Calculated properties

Task: estimate the DFT (r2SCAN) result for the (110) surface of CaPb3 (space group Pm-3m).
Answer: surface energy γ 0.5 J/m²

In the lab, NdScO3 (Pnma) shows a volume of 12.91 Å³/atom (diffraction).
Q: What does DFT (r2SCAN) give for perovskite NdScO3?
A: The cell volume per atom is 13 Å^3/atom.

Task: estimate the r2SCAN+rVV10 result for the (011) surface of Hf2Zr4AgHg (space group Pmmm).
Answer: surface energy γ 2.2 J/m²

Q: What does DFT (r2SCAN) give for LaAc2GaN3 (space group R-3m)?
A: The elastic shear modulus is 30 GPa and the modulus of elasticity is 82 GPa.

Q: What does the study of doping limits (r2SCAN, against HSE06's band edges) give for ordered In1.875Ga0.125O3 (space group R-3)?
A: The p-type pinning energy relative to the VBM is 1.10 eV and the n-type doping limit below the CBM is -2.08 eV.

Q: What does r2SCAN+D4 give for Lu3SeS (space group P4/nmm)?
A: The bulk modulus B is 83 GPa.

Task: estimate the r2SCANh result for Ca11ZnC24 (space group Pm).
Answer: cell volume per atom 16 Å^3/atom

Task: estimate the DFT (r2SCAN) result for Be4Ga8Sn4As16H (space group P2).
Answer: cell volume per atom 22 Å^3/atom

Q: What does DFT (r2SCAN) give for Ba2ZrNbO6 (space group R3)?
A: The ΔEf is -3.3 eV/atom.

Q: What does DFT (r2SCAN) give for LiTa5Os4 (1 0 0) (space group C2/m)?
A: The electron work function is 3.2 eV.

Task: estimate the DFT (r2SCAN) result for Ni4Zn2AlGe (1 0 1) (space group I4/mmm) (spin-paired calculation).
Answer: surface energy γ 1.4 J/m²

Experimentally, NiPS3 (C2/m) has an ordered moment of 1.05 μB (monoclinic layered honeycomb, for Ni, quoted from earlier experiment).
Task: estimate the r2SCAN+rVV10 result for NiPS3 (space group C2/m).
Answer: largest atomic magnetic moment 1.39 Bohr magnetons, magnetization 0.00 T and magnetic energy difference ΔE = E_other − EFM (lowest-energy other order) -56 meV per magnetic atom